DFT results

When In$_{3}$S$_{4}$ [R-3m, #166] is calculated with r²SCAN, the volume is 23.0 Å³/atom. When In3S4 (Fd-3m) is measured, the volume is 22.02 Å³/atom (diffraction).
When barium digermanate (BaGe$_{2}$O$_{5}$) [Cmce, #64] is calculated with a photodiode's simulation (drift-diffusion, with HSE06's gap and AMSET on r2SCAN's bands), the photodiode bandwidth is 2.27 GHz, the bandwidth-efficiency product is 2.02 GHz, the saturation current density is 928.5 A/cm² and the quantum efficiency at 266 nm is 89 %.
When La$_{2}$Cd$_{17}$ [R-3m, #166] is calculated with r²SCAN, the volume is 22.8 Å³/atom. Experiment gives La2Cd17 (P63/mmc) a volume of 22.81 Å³/atom (diffraction).
We ran r²SCAN on the MgAgAs(331) surface [F-43m, #216] (remark: perhaps lowered by a distortion) and found that its surface energy is 0.74 J/m2.
We ran r2SCAN+rVV10 on LiBeSb [F-43m, #216] and found that its bulk modulus is 59 GPa.
When In$_{8}$PbSn$_{2}$ [I4/mmm, #139] is calculated with PBEsol, the net moment is 0.00 μB/atom.
When Nb$_{2}$NiSe$_{6}$ [C2/m, #12] is calculated with r2SCAN+rVV10, the net moment is 0.00 μB/atom.
We ran rev-vdW-DF2 on BaCa2Bi3 [P-62m] and found that its energy of formation is -0.83 eV/atom.
We ran r²SCAN on Ta$_{5}$ZnGe$_{2}$ [I4/mcm, #140] and found that its volume is 16.5 Å³/atom.
When the Lu$_{2}$Al$_{3}$C$_{3}$N(10-10) surface [P6$_{3}$/mmc, #194] is calculated with r²SCAN, the ionization energy is 3.88 eV.
When Ti$_{2}$Nb$_{5}$B [Cmcm, #63] is calculated with r²SCAN, the density is 7.38 g/cm³, the energy above competing phases is 59 meV/atom, the cohesive energy is 6.13 eV/atom and the states at Fermi level is 1.34 per eV per atom.
We ran r²SCAN on the (112) surface of FeCoNi2 [I4/mmm] and found that its work function is 4.91 eV.